Calculated properties

crystal & space group & system & functional & remark & V/N [A^3/atom] & experiment \\
\hline
ordered Mg0.5Hg0.5Cl2 & No. 115 & at p = 1 GPa & PET-OMat-S+D3(BJ) (machine-learned potential) & - & 24.0 & - \\
GeNbPd & No. 129 & - & AM05 & - & 16.3 & - \\
AlN6Sc4Y & No. 8 & - & SevenNet-0+D3(BJ) (machine-learned potential) & - & 11.3 & - \\
Ga2AlAs3 & P3m1 & +1.6% biaxial strain in the (0001) plane & DFT-PBEsol & - & 23.6 & - \\
InN5Sc3Y & No. 8 & (010) biaxial strain, ε = -0.5% & PET-OMAD-S (machine-learned potential) & - & 12.0 & - \\
Mn2AuZn & P4/mmm & - & PET-OMat-S (machine-learned potential) & not the ground state & 15.3 & - \\
purple plague (Al2Au) & - & +0.5% uniaxial deformation along [111] & DFT (r2SCAN) & - & 18.1 & unstrained Al2Au (Fm-3m): volume = 18.00 Å³/atom (diffraction) \\
B20 FeSi & - & (111) biaxial strain, ε = +1% & CHGNet 0.3.0 (machine-learned potential) & - & 11.1 & - \\
Mg5O7Zn2 & No. 12 & +4.5% uniaxial deformation along [010] & DFT (r2SCAN) & - & 9.6 & - \\
O9SnSr3Ti2 & No. 123 & - & DFT-PBE & - & 12.8 & - \\
TiMoRu3Co3 & P-4m2 & - & DFT-PBEsol & - & 12.5 & - \\
LuNbO8Si2 & No. 119 & (100) biaxial strain, ε = +1.2% & DFT-PBEsol & - & 10.9 & - \\
ordered Ga0.5Al0.5N & No. 156 & (0001) biaxial strain, ε = -3% & SevenNet-0 (machine-learned potential) & - & 10.7 & - \\
ordered Ge0.125Si0.875 & No. 8 & - & DFT-PBE & - & 20.8 & - \\
Al5CuMoTa & No. 123 & - & EAM (force field) & - & 16.1 & - \\
AgBiPCl & Pmn21 & - & PBE+D3(BJ) & - & 23.2 & - \\